Within PBEsol, TaNbMoAl [#99] is found to have a V/N of 16.5 Å³ per atom.

MgIr2Ga [#123] was studied in r2SCAN, where its formation energy from the elements equals -0.51 eV/atom.

Within HSE06, Ti4PdAg [#65] is found to have a calculated bandgap of 0.00 eV.

Within HSE06, AuInTe4 [#12] ((001)-plane biaxial strain: +1.5%) is found to have an average DOS within approximately ±0.2 eV of the Fermi level of 0.110 states/eV per atom, a strain energy of 2.813 meV per atom and a direction-averaged in-plane stress σ_ip (positive for tension) of 0.942 GPa.

Within PBEsol, Hg4BeSe4Te [#44] is found to have a compression modulus of 53 GPa.

Within HSE06, KCa2InI6 [R3] is found to have a calculated E_g^dir of 3.953 eV.

CuHg2GaTe3S [#8] was studied in vdW-DF3-opt1, where its V/N equals 28.5 Å³ per atom.

CaLaRuCu [#38] was studied in vdW-DF3-opt1, where its V/N equals 22.4 Å³ per atom.

orthorhombic copper germanate was studied in r²SCAN+D3(BJ) (remark: not the ground state), where its V/N equals 11.7 Å³ per atom. Experiment gives it a volume of 11.95 Å³/atom (diffraction).

Within r2SCAN, AgCd2AlSe4 [#121] is found to have a calculated bandgap of 1.30 eV.

ferroelectric lithium tantalate [#161] ((0001)-plane biaxial strain: +3%) was studied in PET-OMat-S+D3(BJ) (machine-learned potential), where its V/N equals 11.0 Å³ per atom. In experiments on unstrained LiTaO3 (R3c), the volume is 10.57 Å³/atom (293 K, diffraction).

KCdSbCl6 [#149] was studied in HSE06, where its compression modulus equals 14 GPa.

Ru2IrSi3 [#123] was studied in LAK (remark: doubtful: it includes the strain energy of another functional's geometry), where its formation energy from the elements equals -0.45 eV/atom.

Within PBEsol+DMFT, YRhPb [#129] is found to have a largest local d moment surviving at long times in the paramagnet of 0.074 Bohr magnetons, a max. instantaneous d moment of 1.206 Bohr magnetons and an effective mass enhancement of 1.060.

AgB [R-3m] was studied in r²SCAN+rVV10, where its V/N equals 12.2 Å³ per atom.

Within PBEsol+DMFT, CoNi [#166] is found to have a calculated bandgap of 0.00 eV.

Within PBEsol, WRuAg2 [#40] is found to have a lowest zone-center optical phonon frequency (negative if imaginary) of 79.80 1/cm, a λ_ep of 0.392 and a mean free path of electrons at 300 K of 3.544 nm.

Within PBEsol, Ti2Zr4B3C [C2] is found to have a V/N of 15.0 Å³ per atom.

Within r²SCAN+D3(BJ), ScSCl [#187] is found to have a calculated E_g^dir of 1.688 eV.

AuPt2 [#164] was studied in PET-OMAD-S (machine-learned potential), where its C44 equals 20.30 GPa, its ν_VRH equals 0.418, its polycrystalline longitudinal sound velocity equals 3.691 km/s, its polycrystalline transverse sound velocity equals 1.386 km/s and its θ_D^el equals 187.3 K.

PbHgS2 [#38] was studied in vdW-DF-C09, where its average DOS within approximately ±0.2 eV of the Fermi level equals 0.395 states/eV per atom, its average v_F equals 3.521 10⁵ m/s, its VRH shear modulus G equals 12.36 GPa, its modulus of elasticity (Hill average) equals 34.65 GPa and its ν_VRH equals 0.402.

Within PBEsol, Lu2Ga [#139] is found to have an average DOS within approximately ±0.2 eV of the Fermi level of 0.714 states/eV per atom, an average v_F of 3.330 10⁵ m/s, a VRH shear modulus G of 45.27 GPa, a modulus of elasticity (Hill average) of 110.4 GPa, a C11 of 117.3 GPa and a C12 of 27.56 GPa.

CsAgAlF6 [#5] (constrained to the RbAgAlF6 lattice) was studied in r²SCAN+SOC, where its average DOS within approximately ±0.2 eV of the Fermi level equals 0.607 states/eV per atom.

Within PBEsol, Nb3Se [#223] is found to have a formation energy from the elements of -0.25 eV/atom.